Calculated properties

With PBEsol with Hubbard-I f levels, we obtain for Cu₄Ge₄U₃ in Immm, orthorhombic a computed band gap in the Hubbard-I approximation (zero or set by a 4f level) of 0.0 eV. With r2SCAN+U, we obtain for Cs₈F₂₄Mn₅ in P4/mmm, tetragonal a maximum local magnetic moment of 4.19 μ_B, a saturation magnetic polarisation J_s of 0.05 T and an energy gain of the FM state over the most stable alternative spin configuration of -10 meV per magnetic atom. With DFT-PBE, we obtain for Ca₃N₄NaV in P1̄, triclinic a total magnetic moment per atom of 0.0 μB/atom. Calculations on GdN₂Nb in P6₃/mmc, hexagonal with DFT-PBE yield a maximum local magnetic moment of 6.76 μ_B, a saturation magnetic polarisation J_s of 0.00 T, a magnitude of the spin polarisation P at the Fermi energy of 0.0 % and an energy gain of the FM state over the most stable alternative spin configuration of -4 meV per magnetic atom. With r2SCAN+U, we obtain for Fe₃O₈Zn₃ in R3̄m, rhombohedral a total magnetic moment per atom of 0.3 μB/atom. With DFT-r2SCAN, we obtain for C₄TaTi₃ in C2/m, monoclinic a total magnetic moment per atom of 0.0 μB/atom. Calculations on CoGeMn in P4/nmm, tetragonal with DFT-r2SCAN (remark: the magnetic order is undecided) yield a maximum local magnetic moment of 3.15 μ_B, a saturation magnetic polarisation J_s of 1.30 T, a magnitude of the spin polarisation P at the Fermi energy of 13 % and an energy gain of the FM state over the most stable alternative spin configuration of 2.2 meV per magnetic atom. Measurements on CoGeMn (Pnma) find a saturation moment per atom of 1.29 μB (polycrystal, 2 K, magnetometry to 7 T). Measurements on CoGeMn (hexagonal Ni2In-type, P63/mmc) find an ordered moment of 2.4 μB (for Mn, NMR). With r2SCAN+U, we obtain for O₆V₂Zn in I4/mmm, tetragonal a computed band gap E_g of 3.1 eV. As measured, O6V2Zn (C2/m) has a band gap of 2.09 eV (powder, diffuse reflectance). With r2SCAN+U, we obtain for F₆TiZn in R3̄, rhombohedral a cell volume per atom of 13 A^3/atom. With DFT-r2SCAN, we obtain for Cr₂O₈TaW in Imm2, orthorhombic a cell volume per atom of 11 A^3/atom. Calculations on CdNa₂O₂ in Pna2₁, orthorhombic with DFT-r2SCAN yield a cell volume per atom of 14 A^3/atom. With DFT-PBE, we obtain for BeTa₂ in I4/mcm, tetragonal a total magnetic moment per atom of 0.0 μB/atom. Calculations on ordered MnIn₀.₂₅Al₀.₇₅ in Pmmm, orthorhombic with DFT-r2SCAN yield a mass per unit volume of 5.74 g/cm3, an E_hull (compound itself excluded from the hull) of 33 meV/atom, a cohesive energy of 3.48 eV per atom and a D(E_F) of 0.42 per eV per atom. With DFT-r2SCAN, we obtain for hexagonal CoS a mass per unit volume of 5.78 g/cm3, an E_hull (compound itself excluded from the hull) of 102 meV/atom, a cohesive energy of 4.21 eV per atom and a D(E_F) of 0.52 per eV per atom. When it is measured, the density is 5.45 g/cm³ (sulfur-rich CoS1+x, x = 0.04-0.13) and the cohesive energy is 4.17 eV per atom (heats of formation). With DFT-HSE06, we obtain for IK₃S in Pm3̄m, cubic a computed E_g (direct) of 2.68 eV. With DFT-r2SCAN, we obtain for AlO₉P₃ in C2/c, monoclinic a r2SCAN high-frequency relative permittivity of 2.50. Calculations on Al₂PbTe₄ in I422, tetragonal with r2SCAN+rVV10 yield a ΔE_f of -0.5 eV per atom. Calculations on Au₄Dy₃Si₄ in Immm, orthorhombic with DFT-r2SCAN (remark: the crystal is unstable) yield an energy release (−ΔE) on reactive uptake of O₂ of 9.81 eV per molecule. Calculations on AgBF₅ in I4̄, tetragonal with DFT-HSE06 yield a computed E_g (direct) of 2.89 eV. Calculations on Cu₂KNbSe₄ in Ama2, orthorhombic with r2SCAN+rVV10 yield a bulk modulus B_0 of 27 GPa. Calculations on Hf₅S₁₂Sn₂ in P3̄m1, trigonal (spin polarization neglected) with DFT-PBE yield a ΔE_f of -1.3 eV per atom. Calculations on Cl₄K₂Pt in P4/mmm, tetragonal with DFT-PBE yield a mass per unit volume of 3.18 g/cm3, an E_hull (compound itself excluded from the hull) of -7 meV/atom and a cohesive energy of 3.24 eV per atom. In the lab, it shows a density of 3.38 g/cm³ (tetragonal, 298 K). Calculations on CsO₄Tc in I4₁/a, tetragonal with DFT-PBE yield a mass per unit volume of 3.58 g/cm3, an E_hull (compound itself excluded from the hull) of -267 meV/atom and a cohesive energy of 5.14 eV per atom. Calculations on Cr₃Mg₂MoO₈ in R3̄m, rhombohedral with DFT-r2SCAN yield a cell volume per atom of 11 A^3/atom.